## Au1 Cs2 F6 K1 (Fm-3m), keeping the Cs2KCuF6 lattice
MACE-MPA-0 (machine-learned potential) results
remark: without LO-TO splitting
top optical phonon: 512 cm-1

## C1 Mn3 Zn1 (Pm-3m)
HISS results
density of states within about 0.4 eV of the Fermi level: 0.240 states/eV per atom
spin polarisation near the Fermi level: -17.66 %
largest spin moment on one atom: 3.811 μB
experiment: ordered moment 1.6 μB (cubic, for Mn, ferromagnetic cubic phase, between 233 K and 380 K)

## Cu4 Mg1 Sc1 (F-43m)
r²SCAN-L results
volume: 14.5 Å³/atom

## Zn4SSeTe2 (P-42m)
evGW@r²SCAN results
calculated band gap: 2.29 eV

## As1 Ba2 O6 Sc1 (Fm-3m)
r²SCAN results
lowest optical phonon at the zone centre (negative if imaginary): 137.4 cm⁻¹

## Ag1 Cd1 Ga1 Hg1 Te4 (I-4)
PBEsol results
shear modulus (Hill average): 15.83 GPa
Young's modulus (Hill average): 42.50 GPa
highest zone-centre vibration of the computed cell: 193.2 cm⁻¹
energy of mixing from AgCd2GaTe4 and AgHg2GaTe4 in the I-42m structure: 1.045 meV/atom
Poisson's ratio (Hill average): 0.343
longitudinal speed of sound in a polycrystal: 3.193 km/s

## L12 TiIr3, (111) plane strained biaxially by +1%
HSE06 results
volume: 14.3 Å³/atom
experiment: unstrained TiIr3 (Pm-3m): volume 14.21 Å³/atom (diffraction)

## Ba1 Fe2 P2 (I4/mmm)
PBEsol results
elastic constant C33: 117.8 GPa
elastic constant C44: 59.61 GPa
Poisson's ratio (Hill average): 0.241
longitudinal speed of sound in a polycrystal: 5.511 km/s
transverse speed of sound in a polycrystal: 3.219 km/s
elastic Debye temperature: 411.8 K

## ordered Cd0.6Zn0.4Se0.8Te0.2 (Cm), at 6 gigapascals
HSE06 results
lattice constant a: 21.43 Å
lattice constant b: 4.137 Å
lattice constant c: 5.900 Å
density: 6.013 g/cm³
mean distance to the nearest neighbour: 2.473 Å
shortest distance from Se to its first shell of neighbours: 2.400 Å

## I4 In1 K2 Tl1 (P2/m)
r²SCAN results
remark: without LO-TO splitting
top optical phonon: 115 cm-1

## Tl2 Zn1 (I4/mcm), keeping the ZnIn2 lattice
r²SCAN results
remark: without LO-TO splitting
top optical phonon: 151 cm-1

## Al1 Cu2 Ti1 (Fm-3m)
HSE06 results
volume: 13.5 Å³/atom
experiment: volume 13.66 Å³/atom (diffraction)